First-principles data

compound; symmetry; case; method; remark; result; experiment
MoB4; Immm; neutral Mo vacancy, 25-atom cell; DFT-LDA; doubtful: the average over energy may be far from the value at the Fermi level itself, and can even change the other way; density of states N(E) averaged over approximately EF ± 0.4 eV 0.200 states/eV per atom; -
GeSc2Te4; -; Pb_Sc center in a sheet, 1 of 8 replaced; DFT (PBEsol); doubtful: the moment doesn't fit the electron count, so bands are partly filled on this k-mesh; "computed largest gap near EF 0.781 eV; computed HOMO-LUMO gap 0.000 eV"; -
SnSb2Se2Te2; R3m; In substituting for Sn, 1 in 4; rVV10; -; ΔE_sub 0.2 eV; -
MoSeTe; P63mc; Cl substituting for Se, under +1% of biaxial strain in the (0001) plane, 1 in 8; DFT-LDA; -; ΔE_sub 0.4 eV; -
rhombohedral Si7Ge; R3, rhombohedral; P_Ge center, 1 of 4 replaced; DFT (r2SCAN); -; "a-axis length 9.407 Å; unit-cell edge length c 5.763 Å; doped-site bond distance d_avg, averaged over the 4 nearest neighbours 2.351 Å; atomic volume change ΔΩ/Ω0 -1.059 %"; -
monoclinic Ge2BiSb3Te8; Cm, monoclinic; -; HSE06@PBE; doubtful: the step to a band edge, which was taken from another method's bands, may not hold here; computed minimum direct band gap 0.355 eV; -
SnMgO2; -; 2D sheet; hybrid DFT (HSE06); doubtful; E_vac − E_VBM 6.1 eV; -
monoclinic Sb2SeTe2; Cm, monoclinic; -; DFT (PBE); -; atomic volume 33 Å³/atom; Sb2SeTe2 (R-3m): volume = 30.32 Å³/atom (302 K, diffraction)
rhombohedral Al2PAs; R3m, rhombohedral; neutral P_i center, 28-atom supercell under +1.2% (0001) biaxial strain ({111} of the parent cubic lattice); r²SCANh; -; "computed HOMO-LUMO gap 0.817 eV; net spin magnetization integrated over the cell 0.999 μ_B; max. atomic spin moment ms 0.175 μ_B"; -
trigonal ZrTi2N3(10-10) surface; P-3m1, trigonal; t_film = 5.3 Å; DFT (PBEsol); -; surface energy σ 3.0 J m-2; -
rhombohedral PtAu(10-10) surface; R-3m, rhombohedral; t_film = 6.6 Å; MACE-MPA-0 (machine-learned potential); -; surface energy σ 1.2 J m-2; -
hexagonal Si2GeSn; P-6m2, hexagonal; Pb_Sn center, 1 of 8 replaced; DFT (PBEsol); -; density of states N(E) averaged over approximately EF ± 0.4 eV 0.133 states/eV per atom; -
monoclinic InGaPAs(010) surface; Pm, monoclinic; t_film = 6.1 Å; DFT (PBEsol); -; electron affinity 4.6 eV; -
monoclinic WMoS2Se2; Cm, monoclinic; -; PBE+D3(BJ); -; effective mass of electrons 0.55 m_0; -
trigonal Mg2CdZnO4(11-20) surface; P3m1, trigonal; t_film = 8.4 Å; DFT (PBE); -; computed minimum direct band gap 1.467 eV; -
LaBi3; Pm-3m; -; LDA (VWN); -; "density of states N(E) averaged over approximately EF ± 0.2 eV 0.592 states/eV per atom; average band velocity magnitude at EF 7.725 10⁵ m/s"; -